Formula & Space group & System & Theory & Remark & Mean atomic volume [Å3/atom] & expt. \\
\hline
orthorhombic Mo1 W3 & Immm & - & optB88-vdW & - & 16.0 & - \\
hexagonal O1 V1 & P-62m & - & MS2 & - & 9.9 & O1 V1 (Fm-3m): volume = 8.74 Å³/atom (diffraction) \\
trigonal La1 Li2 Na1 P2 & P-3m1 & - & DFT (PBEsol) & - & 18.6 & - \\
tetragonal Ir1 Ta1 & I41/amd & - & r2SCAN+rVV10 & - & 15.9 & Ir1 Ta1 (Pmma): volume = 15.47 Å³/atom (diffraction) \\
trigonal Ge1 S3 Sn1 Te1 & P3m1 & -1% biaxial strain in the (0001) plane & rev-vdW-DF2 & - & 22.9 & - \\
tetragonal Cd4 S1 Se2 Te1 & P4mm & - & DFT (PBEsol) & - & 23.1 & - \\
monoclinic Cd1 Na2 Te4 Th1 & P2/m & - & r2SCAN meta-GGA & - & 32.4 & - \\
Mg2LaAg & F-43m & - & MS0 & - & 24.1 & - \\
orthorhombic Au1 In1 Sb2 & Pmm2 & - & HSE12s+SOC & - & 24.8 & - \\
orthorhombic Cd1 Cu2 S2 Se2 V1 & Fmm2 & - & HISS & - & 21.4 & - \\
tetragonal P1 Ta1 & I41md & +1.6% biaxial strain in the (001) plane & DFT (PBEsol) & - & 15.8 & - \\
monoclinic Cd1 In1 Ti10 & C2/m & - & PET-OMAD-S (machine-learned potential) & doubtful: it relaxed to a cell whose proportions differ from the given one's by over 8% & 17.1 & - \\
LiZn2AlSe4 & I-4 & - & r2SCAN+D3(BJ) & - & 22.3 & - \\
monoclinic Hg1 Pb2 Se6 Sn3 & C2/m & -3% uniaxial strain along [010] & HSE06 hybrid DFT & - & 27.8 & - \\
tetragonal Ir2 Si2 Sm1 & I4/mmm & - & HSEsol & - & 16.8 & - \\
trigonal Cd3 Ga2 & P-3m1 & - & AM05 & - & 21.5 & - \\